DFT results

Crystal & Space group & Method & Mean atomic volume [Å³/atom] & expt. \\
\hline
HgCd$_2$O$_3$ & R$\bar{3}$m, #166 & vdW-DF2 & 16.9 & - \\
PtCaGe & Imm2, #44 & DFT-PBEsol & 19.3 & PtCaGe (Pnma): volume 19.59 Å³/atom (diffraction) \\
V$_2$CaSr$_2$O$_8$ & Cm, #8 & DFT-HSE06 & 13.8 & - \\
Al$_3$CuNi & R3m, #160 & DFT-PBEsol & 13.4 & - \\
Co$_4$Fe$_8$SiGe$_3$ & P$\bar{4}$3m, #215 & DFT-PBEsol & 11.0 & - \\
GaAgP$_2$Se$_4$S$_2$ & C2, #5 & HSE06+D3 & 23.1 & - \\
Al$_2$Mo$_3$CrV$_6$ & I4mm, #107 & DFT-PBEsol & 13.7 & - \\
Sr3Cu2Ge3 & Cmcm & PET-OMat-S (machine-learned potential) & 25.1 & - \\
B$_4$AlP$_3$As$_2$ & Imm2, #44 & BEEF-vdW & 14.3 & - \\
BaCaB4F16 & C2/m & DFT (LDA) & 10.6 & - \\
Rb2TiBr4I2 & C2/m & PET-OMAD-S (machine-learned potential) & 34.2 & - \\
RbSb & P2$_1$2$_1$2$_1$, #19 & DFT-r2SCAN & 43.4 & volume 42.17 Å³/atom (diffraction) \\